pyrochlore neodymium tin oxide
functional: DFT-HSE06
theoretical maximum bandgap in the neighbourhood of the Fermi energy: 4.584 eV
theoretical ε(lowest unoccupied) − ε(highest occupied): 4.584 eV
maximum local spin moment: 2.885 μ_B
experiment: band gap = 3.5 eV (pyrochlore), ordered moment = 1.708 μB (pyrochlore, powder, for Nd, 0.06 K, quoted from earlier experiment)

Ga3AlN4 (space group R3m), As incorporated on the N sublattice (site 4 of 4), 1 in every 16 substituted
functional: ωB97X
theoretical maximum bandgap in the neighbourhood of the Fermi energy: 6.963 eV
theoretical ε(lowest unoccupied) − ε(highest occupied): 6.963 eV
experiment: Al0.25Ga0.75N (alloy): optical gap = 4.2 eV (film, nanostructure, 10 K, approximate absorption edge, waveguide layer in GaN quantum dot heterostructure, photoluminescence excitation)

LaCO (space group C2/m), Y incorporated on the La sublattice, 1 in every 8 substituted
functional: B3LYP
theoretical maximum bandgap in the neighbourhood of the Fermi energy: 5.005 eV
theoretical ε(lowest unoccupied) − ε(highest occupied): 5.005 eV

NiSnF6 (space group R-3), Pt incorporated on the Sn sublattice, 1 in every 4 substituted
functional: DFT-HSE06
theoretical maximum bandgap in the neighbourhood of the Fermi energy: 4.375 eV
theoretical ε(lowest unoccupied) − ε(highest occupied): 4.375 eV
net spin magnetic moment per cell: 8 μ_B
maximum local spin moment: 1.816 μ_B

AgNCO (space group P2_1/m), Se incorporated on the N sublattice, 1 in every 12 substituted
functional: HSE06+D3(BJ)
theoretical maximum bandgap in the neighbourhood of the Fermi energy: 2.557 eV
theoretical ε(lowest unoccupied) − ε(highest occupied): 1.340 eV
net spin magnetic moment per cell: 1 μ_B
maximum local spin moment: 0.200 μ_B

BaCu3O4 (space group Cmmm), Rb incorporated on the Ba sublattice, 1 in every 4 substituted
functional: DFT-HSE06
remark: doubtful
theoretical maximum bandgap in the neighbourhood of the Fermi energy: 1.986 eV
theoretical ε(lowest unoccupied) − ε(highest occupied): 0.000 eV
net spin magnetic moment per cell: 3 μ_B
maximum local spin moment: 0.625 μ_B

lanthanum diphosphide (space group Cc)
functional: DD-PBE0
theoretical maximum bandgap in the neighbourhood of the Fermi energy: 0.837 eV
theoretical ε(lowest unoccupied) − ε(highest occupied): 0.837 eV

Al4PAsSb2 (space group R3m)
functional: DFT-HSE06
theoretical maximum bandgap in the neighbourhood of the Fermi energy: 1.258 eV
theoretical ε(lowest unoccupied) − ε(highest occupied): 1.258 eV

KNaMg2Bi2 (space group P4mm)
functional: r²SCANh
theoretical maximum bandgap in the neighbourhood of the Fermi energy: 1.065 eV
theoretical ε(lowest unoccupied) − ε(highest occupied): 1.065 eV

ScInW2O8 (space group P-3m1), neutral O vacancy (1-fold site), 36-atom cell
functional: optB86b-vdW
remark: doubtful: the result may owe much to the strain of another method's geometry
theoretical maximum bandgap in the neighbourhood of the Fermi energy: 1.969 eV
theoretical ε(lowest unoccupied) − ε(highest occupied): 1.752 eV

VIn2AlO6 (space group R3), neutral O vacancy (site 2 of 2), 40-atom cell
functional: r²SCAN+rVV10
theoretical maximum bandgap in the neighbourhood of the Fermi energy: 0.673 eV
theoretical ε(lowest unoccupied) − ε(highest occupied): 0.673 eV

Mg3Zn5Se4Te4 (space group Pm), neutral Te vacancy (site 2 of 4), 32-site supercell
functional: DFT-HSE06
theoretical maximum bandgap in the neighbourhood of the Fermi energy: 1.927 eV
theoretical ε(lowest unoccupied) − ε(highest occupied): 1.927 eV

Pb2SnSe2Te (space group P-3m1), neutral Pb vacancy, 24-site supercell
functional: DD-RSH-CAM
theoretical maximum bandgap in the neighbourhood of the Fermi energy: 0.287 eV
theoretical ε(lowest unoccupied) − ε(highest occupied): 0.287 eV

Ge5Si7 (space group P2)
functional: AM05
theoretical maximum bandgap in the neighbourhood of the Fermi energy: 0.478 eV
theoretical ε(lowest unoccupied) − ε(highest occupied): 0.478 eV

C6NH6Br3 (space group P2_1/m), neutral H vacancy (site 3 of 5), 32-site supercell
functional: r²SCAN+D4
theoretical maximum bandgap in the neighbourhood of the Fermi energy: 2.275 eV
theoretical ε(lowest unoccupied) − ε(highest occupied): 2.275 eV

KN2O2SF5 (space group P21/m), P substituting for S, 1 in 4
functional: evGW0@r²SCAN
remark: doubtful
theoretical maximum bandgap in the neighbourhood of the Fermi energy: 4.524 eV